First-principles data

We ran r²SCAN on Cu2SrSiAs (I4mm) and found that its electron-phonon resistivity at 300 K is 17.5 μΩ·cm.
We ran GGA-PBEsol on InNb (P21/m) and found that its electron-phonon resistivity at 300 K is 24.7 μΩ·cm.
We ran r²SCAN on NbZrSi2As2 (P4mm) (at the lattice parameters of TiNbSi2As2) and found that its electron-phonon resistivity at 300 K is 19.8 μΩ·cm.
When ZnBa2Si (R3m) is calculated with GGA-PBEsol, the electron-phonon resistivity at 300 K is 72.4 μΩ·cm.
We ran GGA-PBEsol on ZnPtSr2 (R3m) and found that its electron-phonon resistivity at 300 K is 17.3 μΩ·cm.
When AgGaTe2 (R-3m) is calculated with r²SCAN (remark: doubtful), the electron-phonon resistivity at 300 K is 77.0 μΩ·cm.
When GaAuNi2 (P4/mmm) is calculated with r²SCAN, the electron-phonon resistivity at 300 K is 31.6 μΩ·cm.
When Ru2Nb2CN (Pm) (at the lattice parameters of Mo2Ru2CN) is calculated with GGA-PBEsol, the electron-phonon resistivity at 300 K is 50.8 μΩ·cm.
In the lab, unstrained LaH2 (Fm-3m) shows a resistivity of 30 μΩ cm (295 K). We ran r²SCAN on fluorite-type LaH2 (Fm-3m) (+3% biaxial strain in the (110) plane, other dimensions held) and found that its electron-phonon resistivity at 300 K is 26.0 μΩ·cm.
We ran r²SCAN on Sn2AuNi5 (Amm2) and found that its electron-phonon resistivity at 300 K is 12.6 μΩ·cm.
When Rh2MoTi3 (P4/mmm) is calculated with GGA-PBEsol, the electron-phonon resistivity at 300 K is 29.1 μΩ·cm.
We ran r²SCAN on Mo2Ta (Cmmm) and found that its electron-phonon resistivity at 300 K is 4.5 μΩ·cm.
We ran r²SCAN on Cu2AgNi (I-4m2) and found that its electron-phonon resistivity at 300 K is 3.0 μΩ·cm.
When InCd2Ba2 (Immm) is calculated with r²SCAN, the electron-phonon resistivity at 300 K is 100.3 μΩ·cm.
When ordered W0.25Mo0.75 (Immm) (at the lattice parameters of TiMo3) is calculated with r²SCAN, the electron-phonon resistivity at 300 K is 5.6 μΩ·cm.
When PtRh2MgB (P4/mmm) is calculated with GGA-PBEsol, the electron-phonon resistivity at 300 K is 25.6 μΩ·cm.